DFT-r2SCAN gives Cs₂CaSnH₆ in Amm2 a mass density of 3.57 g/cm^3 and an E_coh of 2.35 eV atom⁻¹.
PBEsol with independent particles and HSE06's gap predicts that Cd₂B₅O₉I·H₂O in P1 (gap: HSE06, wavelength: 532, thickness: 500) has a high-frequency dielectric constant ε∞ in the independent-particle approximation of 3.49.
DFT-r2SCAN predicts that Ti₃P₂H₂ in R3̄m has a V/N of 12.0 A^3/atom.
DFT-r2SCAN gives FrHg₂ in Imma a solar absorption efficiency of a flat surface of 61 %, a negative of the ratio of the real to the imaginary part of the permittivity at 555 nm of 0.00, an optical reflectance for 555 nm light of 17 %, a visible light transmittance of a film 10 nm thick of 71 %, an absolute reflectance anisotropy between polarizations at 555 nm of 7 points and a second-largest principal plasma energy ħω_p as a fraction of the largest of 0.78.
DFT-HSE06 predicts that Cs₄Cu₂PdS₆ in P1̄ has a computed Eg^dir of 2.06 eV.
DFT-r2SCAN gives LaCu₃Al₂ in Cmmm a mass density of 6.30 g/cm^3, an E_hull (compound itself excluded from the hull) of -6 meV atom⁻¹, an E_coh of 4.20 eV atom⁻¹ and a DOS(EF) of 0.42 per eV per atom.
DFT-HSE06 gives CsLuO2 in Ima2 a computed Eg^dir of 4.59 eV.
DFT-r2SCAN gives YSbF₆ in Pm a magnetization M of 0.00 Bohr magnetons per atom.
HSE06+D3 predicts that ammonia gallane in R3m has a formation enthalpy of -0.17 eV atom⁻¹.
DFT-r2SCAN gives dirubidium peroxide in Immm an electron effective mass m* of 0.71 m_e.
DFT-r2SCAN gives CaGeSe₂ in R3̄m a V/N of 24.6 A^3/atom.
r2SCAN+rVV10 gives ordered TlI₀.₅Br₀.₅ in P6₃/mmc an E_hull (compound itself excluded from the hull) of 29 meV atom⁻¹.
DFT-r2SCAN predicts that EuPt4B in P6/mmm has a maximum magnetic moment on an individual atom of 6.68 μ_B, a magnetization of 0.79 T, a Fermi-level spin polarization magnitude of 64 % and an energy of the lowest non-ferromagnetic order relative to the ferromagnetic state of 5 meV per magnetic atom.
Boltzmann equation in r2SCAN predicts that Y₂BeN₂S in R3̄m (temperature: 300) has an average lattice thermal conductivity at 300 K (r2SCAN) of 24.4 W/(m K), a minimum principal component of κph(300 K) from the BTE at the r²SCAN level of 22.03 W/(m K), a κL,max/κL,min at 300 K (r2SCAN, BTE) of 1.16, an average frequency-normalised phonon linewidth at 300 K (Boltzmann transport, r2SCAN) of 0.8 % and an off-diagonal share of the lattice thermal conductivity at 300 K from r2SCAN Boltzmann transport of 1 %.
r2SCAN+rVV10 predicts that ordered TlI₀.₇₅Br₀.₂₅ in Im3̄m has an electron DOS mass of 0.86 m_e, a minimum directional electron effective mass of 0.36 m_e, a largest principal value of the conduction-band effective mass tensor of 0.36 m_e, a CB to CB+1 separation ΔE at the CBM k-point of 0.00 eV, a hole DOS mass of 1.46 m_e and an effective hole mass mh* along the direction of smallest mass of 0.59 m_e.
anisotropic Eliashberg theory in r2SCAN gives Mg₂IrH₂ in Cmmm a r2SCAN superconducting critical temperature from the anisotropic Eliashberg equations of 0.3 K.
r2SCAN+rVV10 predicts that HgI4 in C2/c (no spin) has a V/N of 41.9 A^3/atom.
DFT-HSE06 gives YTa₃S₆ in R32 a computed Eg^dir of 1.51 eV.
DFT-r2SCAN gives Na₃Y₂Co₉O₁₈ in C2/m a V/N of 10.2 A^3/atom.
DFT-r2SCAN predicts that Pb₄PtS₃ in Pm3̄m has a magnetization M of 0.00 Bohr magnetons per atom.
phonons alone in r2SCAN, at 300 K predicts that HfCuSiAs in P4/nmm has a mean free path of conduction electrons at 300 K with the r2SCAN meta-GGA of 19.1 nm.
rVV10 predicts that zirconium(III) chloride in P6₃/mcm has a V/N of 26.3 A^3/atom. Measurements on ZrCl3 (C2/m) find a volume of 40.84 Å³/atom (diffraction).
PBEsol, at 300 K with vibrations gives ZrNbC2 in R-3m a PBEsol volume at 300 K including vibrational effects of 11.89 A^3/atom.
DFT-r2SCAN gives niobium oxide phosphate in Cc an optical dielectric constant of 3.69, a wavenumber of the lowest optical phonon at the Γ point of 89 cm^-1, an ω_max(Γ) with LO–TO splitting of 1229 cm^-1 and an average polar-mode frequency ⟨ω⟩ of 299 cm^-1.